DFT (LDA) run on Mn3CdTe4 in #164 (remark: not the ground state) finished: density of electronic states g(E) within roughly 0.2 eV on either side of the Fermi level = 0.789 states/eV per atom, spin polarization near EF = -13.21 %, largest atomic spin magnetic moment = 3.789 μ_B
DFT-r2SCAN run on B2 CaCd in Pm-3m finished: density of electronic states g(E) within roughly 0.2 eV on either side of the Fermi level = 0.578 states/eV per atom, average electron speed at the Fermi level = 8.037 10⁵ m/s
DFT-PBEsol run on GeSi4C in #156, +2% equibiaxial strain in (0001) finished: density of electronic states g(E) within roughly 0.2 eV on either side of the Fermi level = 0.119 states/eV per atom, mean in-plane normal stress in the tension-positive convention = 3.596 GPa
DFT-r2SCAN run on MoNbSe3Te in #156, +1.6% equibiaxial strain in (0001) finished: density of electronic states g(E) within roughly 0.2 eV on either side of the Fermi level = 0.535 states/eV per atom
DFT-PBEsol run on NbN in Fm-3m finished: density of electronic states g(E) within roughly 0.2 eV on either side of the Fermi level = 0.475 states/eV per atom, average electron speed at the Fermi level = 8.618 10⁵ m/s
DFT (LDA) run on ordered NiSi0.25Ge0.75 in #107 finished: density of electronic states g(E) within roughly 0.2 eV on either side of the Fermi level = 0.320 states/eV per atom
DFT-PBE run on rhombohedral elemental antimony in #166, -3% equibiaxial strain in (10-10) (remark: doubtful) finished: density of electronic states g(E) within roughly 0.2 eV on either side of the Fermi level = 0.087 states/eV per atom
vdW-DF-cx run on CrLaGe3 in #194, -3% strain applied along the [11-20] axis finished: density of electronic states g(E) within roughly 0.2 eV on either side of the Fermi level = 0.403 states/eV per atom, spin polarization near EF = -39.53 %, largest atomic spin magnetic moment = 1.518 μ_B; vs measured: unstrained CrLaGe3 (hexagonal BaNiO3-type, P63/mmc): ordered moment = 1.22 μB (for Cr, neutron diffraction)
DFT (LDA) run on CaZn2PBi in Pmmm finished: density of electronic states g(E) within roughly 0.2 eV on either side of the Fermi level = 0.205 states/eV per atom
PBE+D3(BJ) run on ruthenium tribromide (RuBr3) in #193 finished: density of electronic states g(E) within roughly 0.2 eV on either side of the Fermi level = 0.736 states/eV per atom
DFT-PBEsol run on CuGaO2 in R3m finished: density of electronic states g(E) within roughly 0.2 eV on either side of the Fermi level = 0.356 states/eV per atom
DFT-PBEsol run on hafnium silicon telluride (HfSiTe) in #129 finished: density of electronic states g(E) within roughly 0.2 eV on either side of the Fermi level = 0.160 states/eV per atom